Calculated properties

ZnTlLiSe₂ in C2/m, #12 was studied in HSE, where its calculated energy gap equals 2.13 eV.

Within HSE, La₃CI₅ in P-1, #2 is found to have a calculated energy gap of 0.55 eV.

Sc2PdGe2 in P4/mbm was studied in HSE, where its calculated energy gap equals 0.00 eV.

Within r²SCAN, AuAgPdLa in R3m, #160 is found to have a calculated energy gap of 0.00 eV.

ScY₅S₆ in C2/m, #12 was studied in HSE, where its calculated energy gap equals 0.00 eV.

SnGaSr₂ in Amm2, #38 was studied in r²SCAN, where its calculated energy gap equals 0.00 eV.

AuBa₅I₅ in C2/m, #12 was studied in HSE, where its calculated energy gap equals 0.00 eV.

Within r²SCAN, PuK₄F₁₀ in I4/m, #87 is found to have a calculated energy gap of 0.00 eV.

Within HSE, MnMgB₁₄ in Imma, #74 is found to have a calculated energy gap of 0.75 eV.

Within GW (G₀W₀@r2SCAN), In₂S₃ in Cmc2₁, #36 is found to have a calculated energy gap of 2.41 eV. In experiments on In2S3 (beta, tetragonal, I41/amd), the band gap is 2.0 eV (single crystal, optical absorption).

AuCs₃H₄ in Imm2, #44 was studied in HSE, where its calculated energy gap equals 2.52 eV.

CuCaLi₃N₂ in Imma, #74 was studied in HSE, where its calculated energy gap equals 1.13 eV.

Within HSE, Na3Cu2SbO6 in C2/m is found to have a calculated energy gap of 3.89 eV.

URaAs₂ in R-3m, #166 was studied in HSE, where its calculated energy gap equals 0.24 eV.

Within HSE, B2S3 in R-3c is found to have a calculated energy gap of 2.13 eV. When B2S3 (phase not stated) is measured, the band gap is 3.7 eV.

Within HSE, Sc₂BrCl₂ in C2/m, #12 is found to have a calculated energy gap of 1.13 eV.